## ZnSi2O5(001) surface (space group Cmcm, no. 63), thickness t = 9.7 Å
HSE06 results
theoretical E_g (direct): 5.006 eV

## ordered Mg0.4Zn0.6Te(100) surface (space group I-4m2, no. 119), thickness t = 8.8 Å
HSE06 results
theoretical E_g (direct): 2.817 eV

## Mg2Cd3STe4 (space group R3m, no. 160)
HISS results
theoretical E_g (direct): 2.083 eV

## Ca2CdI6 (space group C2/m, no. 12)
HISS results
theoretical E_g (direct): 3.947 eV

## BaCuBSe3(001) surface (space group C2/m, no. 12), thickness t = 21.2 Å
HISS+SOC results
theoretical E_g (direct): 2.170 eV

## MoSeTe (space group P63mc), sheet, 2 layers
HSE06@PBE results
theoretical E_g (direct): 1.187 eV

## Sr2ZnNAs (space group P21/m), (100) surface, 19.5 Å film
PBEsol results
theoretical E_g (direct): 0.505 eV

## Sn2Ge3Se2Te3 (space group R3m, no. 160)
HISS results
theoretical E_g (direct): 0.837 eV
direction-averaged hole mass m_h (harmonic mean): 0.317 mₑ

## CaZnAs(010) surface (space group C2/m, no. 12), thickness t = 12.6 Å
r²SCAN results
theoretical E_g (direct): 0.920 eV

## Mg2CdS2Se(010) surface (space group Cmc21, no. 36), thickness t = 10.7 Å
HISS results
theoretical E_g (direct): 3.813 eV

## ScBiO3 (space group Pnma, no. 62)
r2SCAN+D3(BJ) results
theoretical E_g (direct): 3.390 eV

## CaSb(11-20) surface (space group R3m, no. 160), thickness t = 9.7 Å
HSE06 results
theoretical E_g (direct): 0.394 eV

## Mg2Zn3SSe4 (space group Cm, no. 8)
r²SCAN results
theoretical E_g (direct): 2.444 eV

## WMoS2Se2 (space group C2/m, no. 12), atomically thin sheet, 2 monolayers
HSEsol results
theoretical E_g (direct): 2.107 eV
measured: WMoS2Se2 (alloy, P63/mmc): optical gap = 1.74 eV (nanostructure, UV-Vis absorbance)

## CdHg2Te3(100) surface (space group I-4m2, no. 119), thickness t = 9.2 Å
HISS results
theoretical E_g (direct): 1.722 eV

## HfSe3 (space group P21/m), sheet, 1 layer
HSE06+D3 results
theoretical E_g (direct): 1.389 eV